Calculated properties

hafnium germanate [Pmmn], fixed HfZrO4 cell
functional: SCAN
calculated lowest direct bandgap: 0.704 eV

yttrium gallium aluminum nitride (YGaAlN3) [Imm2]
functional: RPBE
calculated lowest direct bandgap: 1.244 eV

cubic barium titanium oxide [Pm-3m], -0.8% equibiaxial strain in (001)
functional: GW (G₀W₀@PBE)
calculated lowest direct bandgap: 3.173 eV
observed: unstrained BaTiO3 (Pm-3m): band gap = 3.41 eV (thermal gap from high-temperature equilibrium conductivity (above 600 C), conductivity minimum vs PO2)

CsBa2AsBr2 [P-6m2], -1.5% equibiaxial strain in (0001)
functional: HSE
calculated lowest direct bandgap: 1.483 eV

hafnium zirconium sulfide (HfZrS4), freestanding sheet, isotropic in-plane strain of +1.5%
functional: HSE
calculated lowest direct bandgap: 2.157 eV

GeSiO4 [Cmmm], -1% [001] uniaxial strain
functional: HSE06@PBE
calculated lowest direct bandgap: 5.010 eV

titanium(IV) oxide(B), +2.4% [010] uniaxial strain
functional: GGA-PBE
calculated lowest direct bandgap: 2.838 eV
observed: unstrained TiO2 (anatase, I41/amd): smallest direct gap = 3.5 eV

Mg3Pb5S7Se [R3m]
functional: PBE0
calculated lowest direct bandgap: 1.775 eV

CdZnSi2Se6 [R3]
functional: HSE06@PBE
calculated lowest direct bandgap: 1.302 eV

HfSn2SiO8 [P3m1]
functional: PBE0
calculated lowest direct bandgap: 5.394 eV

GeSi5 [P3m1], +0.75% equibiaxial strain in (0001)
functional: HSE06@PBE
calculated lowest direct bandgap: 1.954 eV

CdZnSSe [P3m1]
functional: HSE06@PBE
calculated lowest direct bandgap: 1.539 eV
observed: Cd0.5Zn0.5S0.5Se0.5 (wurtzite, P63mc): band gap = 2.43 eV (film, 300 K, optical transmission)

Ge5SiN8 [F-43m]
functional: r²SCAN
calculated lowest direct bandgap: 2.473 eV

Al4TeSe2S [P3m1], +2.25% shear strain between [1-100] and [0001]
functional: HSEsol
calculated lowest direct bandgap: 2.021 eV

Ge2HfN4 [Cc], +1% biaxial strain in the (100) plane
functional: DFT-LDA
calculated lowest direct bandgap: 1.493 eV

HfZr3O8 [C222]
functional: HSE
calculated lowest direct bandgap: 5.682 eV

gallium aluminum antimonide (GaAl5Sb6) [Pm]
functional: PBE0@PBE
calculated lowest direct bandgap: 2.110 eV

B1 potassium fluoride
functional: GW (G₀W₀@PBE)
calculated lowest direct bandgap: 9.888 eV
observed: band gap = 10.7 eV (rocksalt)

InGaSeTe [Ima2], -2.4% equibiaxial strain in (001)
functional: DFT-LDA
calculated lowest direct bandgap: 0.349 eV

SnZnS2 [P-6m2], on the lattice of PbZnS2
functional: HSE06@PBE
calculated lowest direct bandgap: 1.976 eV

GeBi4Te7 [P-3m1]
functional: DFT-LDA
calculated lowest direct bandgap: 0.336 eV
observed: band gap = 0.22 eV (0 K, intrinsic conductivity against temperature)

indium gallium aluminum arsenide (InGa2Al2As5) [Cm], -1% equibiaxial strain in (001)
functional: HSE06@PBE
calculated lowest direct bandgap: 1.554 eV

SnGeBi4Te8, freestanding sheet, uniaxially strained by +2% along a shortest lattice vector, transverse dimensions unchanged
functional: GGA-PBE
calculated lowest direct bandgap: 0.865 eV

hafnium zirconium oxide (Hf3ZrO8) [P-42m]
functional: HSE06@PBE
calculated lowest direct bandgap: 6.496 eV

MoSTe [R3m], -3% equibiaxial strain in (0001)
functional: GW (G₀W₀@PBE)
calculated lowest direct bandgap: 1.386 eV

GaVO4 [Cmmm]
functional: HSEsol
calculated lowest direct bandgap: 1.693 eV

Ge2Si3 [C2/m], +1% equibiaxial strain in (001)
functional: HSE06@PBE
calculated lowest direct bandgap: 1.385 eV

ScB3N4 [Imm2]
functional: DFT-LDA
calculated lowest direct bandgap: 0.950 eV

zinc-blende cadmium(II) sulfide
functional: GW (G₀W₀@PBE)
calculated lowest direct bandgap: 1.874 eV
observed: band gap = 2.5 eV (cubic, direct)

GeBi2Te4, sheet, -0.5% uniaxial strain in its plane, at right angles to a shortest lattice vector
functional: GGA-PBEsol
calculated lowest direct bandgap: 0.562 eV

Sr2CaWO6 [Fm-3m]
functional: PBE0@PBE
calculated lowest direct bandgap: 5.377 eV
observed: Sr2CaWO6 (P21/c): band gap = 3.6 eV (powder, diffuse reflectance)

ZnSnO3 [R32]
functional: HSE06@PBE
calculated lowest direct bandgap: 2.899 eV
observed: ZnSnO3 (R-3): optical gap = 3.7 eV (at an unstated temperature, by optical absorption)